DFT results

Cd4Hg2S5Se in Cm, Te substituting for S (site 1 of 5), 1 in 15 by HSE03 -> calculated width of the largest electronic gap close to E$_F$ 1.125 eV, calculated energy separation between the highest filled and lowest empty states 1.125 eV
ordered Si$_{0.5}$Ge$_{0.5}$ in #187, antimony dopant on a silicon site (Sb$_{Si}$) (next to 4 Si), on 1 of 16 sublattice sites by mBJ -> calculated width of the largest electronic gap close to E$_F$ 0.252 eV, calculated energy separation between the highest filled and lowest empty states 0.000 eV; vs experiment: Si0.5Ge0.5 (alloy, amorphous): optical gap 1.45 eV (film, hydrogenated a-Si,Ge:H, about 50 at.% Ge, glow discharge, Tauc plot)
MnTe$_2$ in #205 by DFT (PBE) -> net spin moment 1.0 μ_B/atom
hexagonal InN (10$\bar{1}$0), slab thickness = 12.4 Å by WC (remark: doubtful: it includes the strain energy of another functional's geometry) -> E$_{surf}$ 1.3 J/m2
ferroelectric TaLiO$_3$ in #161, hafnium dopant on a tantalum site (Hf$_{Ta}$), on 1 of 8 sublattice sites by DFT (PBE) -> calculated width of the largest electronic gap close to E$_F$ 3.617 eV, calculated energy separation between the highest filled and lowest empty states 0.000 eV; vs experiment: undoped TaLiO3 (R3c): band gap 4.71 eV (UV absorption edge)
CdMg2ZnS3Se in Cm by HSE06 hybrid DFT (remark: doubtful: it includes the strain energy of another functional's geometry) -> ΔH$_{mix}$ relative to CdZn$_3$S$_3$Se (R3m) and CdMg$_3$S$_3$Se (R3m) 4.320 meV/atom
CuBa$_2$O$_2$Cl in #166, palladium dopant on a copper site (Pd$_{Cu}$), on 1 of 4 sublattice sites by DFT (PBEsol) -> lattice parameter a 4.250 angstrom, c-axis length 28.01 angstrom, average nearest-neighbor distance at the 2-coordinate dopant site 1.932 angstrom, atomic volume change ΔΩ/Ω$_0$ 0.448 %
defect stannite In$_2$HgTe$_4$ by DFT (PBEsol) -> ΔE$_f$ -0.3 eV/atom
Li18Si7Ge in P3m1 by PW91 -> ΔE$_f$ -0.3 eV/atom
rock-salt ZrC (001), slab thickness = 11.8 Å by DFT (PBE) -> E$_{vac}$ − E$_F$ 4.1 eV; vs experiment: ZrC (Fm-3m): work function 3.94 eV (thermionic emission)
Pd2Si in P31m, neutral Si-on-Pd antisite (4-fold site), 27-atom cell, Pd-rich by PET-OMAD-S (machine-learned potential) -> E$_{form}$ 4.6 eV
NbBiTe4 in Pmn21, (100) face, 7.6 Å slab by DFT (PBEsol) -> ⟨d$_{NN}$⟩ 2.708 angstrom, geometric slab thickness excluding atomic radii 7.680 angstrom, closest atom–atom distance 2.590 angstrom
Fe$_2$Si in #164 by DFT-LDA (remark: doubtful: it includes the strain energy of another functional's geometry) -> ΔE$_f$ -0.5 eV/atom; vs experiment: Fe2Si (phase not stated): formation enthalpy -77.9 kJ/mol, or -0.269 eV/atom
ordered PbZr$_{0.5}$Ti$_{0.5}$O$_3$ in #44, neutral titanium antisite on the zirconium site (Ti$_{Zr}$), vs. pure elements, 40 atoms/cell by MACE-MPA-0 (machine-learned potential) -> E$_{form}$ 0.6 eV
WPBr in R3m by PBE+D3(BJ) -> ΔE$_f$ -0.2 eV/atom
ScInO$_3$ (11$\bar{2}$0) in #161, slab thickness = 5.5 Å by MACE-MPA-0 (machine-learned potential) -> E$_{surf}$ 1.3 J/m2